When In2Al5P3As4 (R3m, rhombohedral) (-1.5% [0001] uniaxial strain) is calculated with DFT (r2SCAN), the static dielectric constant is 11.

When Sr2Li2HfSe5 (C2/m, monoclinic) (-0.5% biaxial strain parallel to (001)) is calculated with hybrid DFT (HSE06), the theoretical band gap Eg is 1.5 eV.

We ran DFT-PBEsol on ordered Na1.5Li0.5O (P-4m2, tetragonal) (remark: without LO-TO splitting) and found that its highest optical phonon frequency at Γ is 410 cm-1.

When YBiO3 (R-3, rhombohedral) is calculated with PET-OMat-S (machine-learned potential), the cell volume per atom is 16 Å³/atom.

When LiBaIrH6 (F-43m) is calculated with DFT (r2SCAN), the cell volume per atom is 13 Å³/atom.

When Mg2Ti4CN (P-3m1) is calculated with DFT (r2SCAN), the ab-plane electron-phonon resistivity at room temperature is 20.57 micro-ohm cm, the c-axis ρe-ph at room temperature is 60.19 micro-ohm cm, the electron-phonon coupling strength λ is 0.293 and the electronic mean free path ℓ at room temperature is 6.718 nm.

When BaN6 (barium azide) (P2_1/m, monoclinic) is calculated with SCAN+rVV10, the cell volume per atom is 16 Å³/atom.

When MoRhNi (P6_3/mmc, hexagonal) (in the unit cell of TaRhNi) is calculated with TASK, the electronic density of states near the Fermi level (within about 0.2 eV) is 0.944 states/eV per atom, the electron spin polarization in an energy window around EF is 59.87 % and the maximum local spin moment is 0.710 Bohr magnetons.

We ran DFT-PBEsol on In2Sc3P5 (C2/m, monoclinic) and found that its formation energy from the elements is -0.8 eV/atom.

When LaGe (lanthanum monogermanide) (Pnma, orthorhombic) is calculated with DFT-PBEsol, the electron-phonon coupling strength λ is 0.518 and the electronic mean free path ℓ at room temperature is 2.947 nm.

When HgPbF6 (R-3) is calculated with DFT (LDA) (remark: doubtful: it includes the strain energy of another functional's geometry), the formation energy from the elements is -1.9 eV/atom.

When Ba4N2HBr (R-3m, rhombohedral) is calculated with DFT-PBEsol, the cell volume per atom is 26 Å³/atom.

When Cd3Zn3SeTe5 (P3m1) (+3% uniaxial strain along [0001], other dimensions held) is calculated with Stillinger-Weber (force field), the min. optical phonon freq. at Γ (imag. as negative) is 28.05 cm-1.

We ran hybrid DFT (HSE06) on YTiPt (P4/nmm) (remark: without LO-TO splitting) and found that its highest optical phonon frequency at Γ is 298 cm-1.

We ran AM05 on Cs3RbBr3I (Amm2) and found that its cell volume per atom is 50 Å³/atom.

Measurements on unstrained Sn (Fd-3m) find a volume of 34.19 Å³/atom (diffraction). We ran DFT-PBEsol on alpha-tin (+0.8% [001] uniaxial strain) and found that its cell volume per atom is 35 Å³/atom.

When unstrained TiSe2 (P-3m1) is measured, a = 3.534 Å. When unstrained TiSe2 (hexagonal, P-3m1) is measured, the density is 5.26 g/cm³. We ran r2SCAN+D3(BJ) on 1T-titanium diselenide (+2.4% [11-20] uniaxial strain) and found that its a-axis lattice constant is 3.543 Å, its c-axis length is 5.994 Å, its theoretical density is 5.171 g/cc, its mean NN distance is 2.539 Å, its minimum first-shell coordination distance d_min of Ti is 2.539 Å and its maximum distance from Ti to its first-shell neighbors is 2.560 Å.

When ZnScTlSSe3 (P1) is calculated with DFT-PBEsol, the min. optical phonon freq. at Γ (imag. as negative) is 51.90 cm-1.

We ran DFT (r2SCAN) on Ge3N4 (germanium(IV) nitride) (P31c, trigonal) (-1.2% [11-20] uniaxial strain) and found that its average transverse strain is 0.326 %.

When Hf2Zr2CN (Cmmm, orthorhombic) is calculated with hybrid DFT (HSE06), the electronic density of states near the Fermi level (within about 0.2 eV) is 0.370 states/eV per atom.

We ran DFT-PBEsol on Ge3Si6C (Cm, monoclinic) (+1.5% [001] uniaxial strain) (remark: without LO-TO splitting) and found that its highest optical phonon frequency at Γ is 620 cm-1.

We ran vdW-DF-cx on La2CdO2 (I4/mmm, tetragonal) and found that its electronic density of states near the Fermi level (within about 0.2 eV) is 0.580 states/eV per atom, its VRH shear modulus G is 28.96 GPa, its E_Hill is 75.23 GPa, its single-crystal elastic constant C11 is 112.7 GPa, its single-crystal elastic constant C12 is 46.10 GPa and its single-crystal elastic constant C13 is 43.49 GPa.

When Ba4RhAsCl2 (P2/m, monoclinic) is calculated with DFT-PBEsol (remark: doubtful), the static dielectric constant is 27.

Experimentally, unstrained Ni3Al (L12, Pm-3m) has a saturation moment per atom of 0.0575 μB. When L12 trinickel aluminide (+0.8% biaxial strain parallel to (001)) is calculated with MS0, the magnetization M is 0.3 μB/atom.

We ran DFT-PBEsol on SrPd2In (P6_3/mmc, hexagonal) (+0.5% [11-20] uniaxial strain) (remark: without LO-TO splitting) and found that its highest optical phonon frequency at Γ is 190 cm-1.

When ordered Sn0.25Ge1.75C (P3m1, trigonal) is calculated with hybrid DFT (HSE06), the theoretical band gap Eg is 0.0 eV.

When TaBiV2O10 (Amm2, orthorhombic) is calculated with PET-OMat-S (machine-learned potential) (remark: without LO-TO splitting), the highest optical phonon frequency at Γ is 933 cm-1.

We ran r2SCAN+rVV10 on LiMn3S4F2 (P-3m1, trigonal) and found that its cell volume per atom is 16 Å³/atom.

When In5GaAs6 (P31m) is calculated with PET-MAD-S 1.6 (machine-learned potential) (remark: without LO-TO splitting), the highest optical phonon frequency at Γ is 233 cm-1.

We ran rVV10 on Sr3Bi2Se6 (R-3m, rhombohedral) (-1.5% [1-100] uniaxial strain) and found that its min. optical phonon freq. at Γ (imag. as negative) is 23.88 cm-1.

We ran RPA@r2SCAN on Nb2MoNi (P4/mmm, tetragonal) and found that its formation energy from the elements is -0.1 eV/atom.

When HfPb2 (Cmcm, orthorhombic) is calculated with DFT (r2SCAN) (remark: without LO-TO splitting), the highest optical phonon frequency at Γ is 125 cm-1.